[DD-PBE0] cubic potassium hexabromotellurate(IV): theoretical electronic band gap = 3.4 eV; vs experiment: K2TeBr6 (P21/c): optical gap = 2.17 eV (optical)
[SCAN] CsAlTe2 [No. 15]: theoretical electronic band gap = 2.4 eV
[DFT (LDA)] Si4H8N2S2 [No. 15], -1% biaxial strain in the (100) plane: theoretical electronic band gap = 2.8 eV
[WC] Li2V2SeTe3 [No. 156], at 4 GPa: theoretical electronic band gap = 0.3 eV
[DFT-PBEsol] TiAlB4 [No. 191], +1.5% biaxial strain in the (11-20) plane: theoretical electronic band gap = 0.0 eV
[AM05] ScCoBC [No. 6], Pm order with 100% unlike pairs: theoretical electronic band gap = 0.0 eV
[DFT-HSE06] 33R-carborundum [No. 160]: theoretical electronic band gap = 2.9 eV; vs experiment: band gap = 3.0 eV (33R)
[sX-LDA] Sc2InTe [No. 194]: theoretical electronic band gap = 0.0 eV
[HSE06+D3(BJ)] HfNAt [No. 59]: theoretical electronic band gap = 1.9 eV
[CAM-B3LYP] C5H4N2O3S2 [P-1], -3.6% biaxial strain in the (001) plane, other dimensions held: theoretical electronic band gap = 5.9 eV
[DFT (LDA)] SrLa2SnO6 [No. 148], on the lattice of CaLa2SnO6: theoretical electronic band gap = 4.2 eV
[DFT-HSE06] Cu4NiCd [No. 123]: theoretical electronic band gap = 0.0 eV
[r2SCAN-L] LuInS3 [No. 36]: theoretical electronic band gap = 2.2 eV
[DFT-PBEsol] Co7Pt [Fm-3m], +2% biaxial strain in the (001) plane: theoretical electronic band gap = 0.0 eV
[DFT-r2SCAN] Hf2FeGe [No. 63]: theoretical electronic band gap = 0.0 eV
[DFT-HSE06] VNbC2 [No. 187], at 5 GPa: theoretical electronic band gap = 0.0 eV